In experiments on AgReO4 (I41/a), the volume is 14.18 Å³/atom (297 K, diffraction). Within SevenNet-0 (machine-learned potential), AgReO4 (I41/a) is found to have a volume of 15.0 Å³ per atom.
Within r²SCAN, the Pd_Au defect in tetragonal SrAuSi₃ (I4mm, #107) (1 in 5) is found to have a density of states within about 0.4 eV of the Fermi level of 0.260 states/eV per atom.
Within LDA, monoclinic W₆C₅ (C2/m, #12) (remark: doubtful: it includes the strain energy of another functional's geometry) is found to have a formation energy of 0.05 eV per atom.
Within WC, the N_C× defect in hexagonal Nb₃CN₂ (P-6m2, #187) (24-atom cell) is found to have a density of states within about 0.4 eV of the Fermi level of 0.342 states/eV per atom.
Within HSE06@PBE, a 2D form of monoclinic In₄Te₂SeS (Cm, #8) (1 layer) is found to have a calculated band gap of 1.62 eV.
Within r²SCAN, monoclinic AlBNAs (0 1 0) (Cm, #8) (5.3 Å film) (remark: doubtful: it includes the strain energy of another functional's geometry) is found to have a surface energy of 0.45 J/m².
Within HSE06@PBE, the Sn_Si× defect (next to 2 Ge and 2 Si) in triclinic Si₄Ge₃Sn (P1, #1) (32-atom cell) is found to have a calculated widest gap near the Fermi level of 0.787 eV and a calculated gap between filled and empty levels of 0.787 eV.
Within GGA-PBE, monoclinic Ge₅STe₄ (0 1 0) (Cm, #8) (8.1 Å film) is found to have an ionization potential of 4.58 eV.
Within LDA, the (001) surface of rock-salt NaF (Fm-3m) (6.8 Å film) is found to have a surface energy of 0.40 J/m².
The Ag_Ti defect in orthorhombic HfTiC (Cmmm, #65) (1 in 8) was studied in r²SCAN, where its substitution energy equals 2.98 eV.
EuGe2-type CaSi₂ (P-3m1, #164) was studied in GGA-PBEsol, where its density of states within about 0.4 eV of the Fermi level equals 0.197 states/eV per atom.
The v_Mg× defect (site 2 of 3) in monoclinic Mg₅ZnO₆ (P2/m, #10) (24-atom cell, from the pure elements) was studied in MACE-MPA-0 (machine-learned potential), where its formation energy equals 7.10 eV.
In experiments on Ag (Fm-3m), the work function is 4.74 eV. Within r²SCAN, rhombohedral Ag (0001) (R-3m, #166) (7.3 Å film) (remark: doubtful: the k-mesh, or the interpolation on it, may be too coarse) is found to have a work function of 4.58 eV.
Within GGA-PBE, orthorhombic NiGe (Pnma) (remark: doubtful: it includes the strain energy of another functional's geometry) is found to have a formation energy of -0.28 eV per atom.
The Te_Sb defect in orthorhombic AlSb (Cmc2₁, #36) (under +0.5% of biaxial strain in the (11-20) plane, 25% Te) was studied in rev-vdW-DF2, where its calculated gap between filled and empty levels equals 0.000 eV.
tetragonal NbTaCo₆ (P4/mmm, #123) was studied in rSCAN, where its density of states within about 0.4 eV of the Fermi level equals 0.859 states/eV per atom.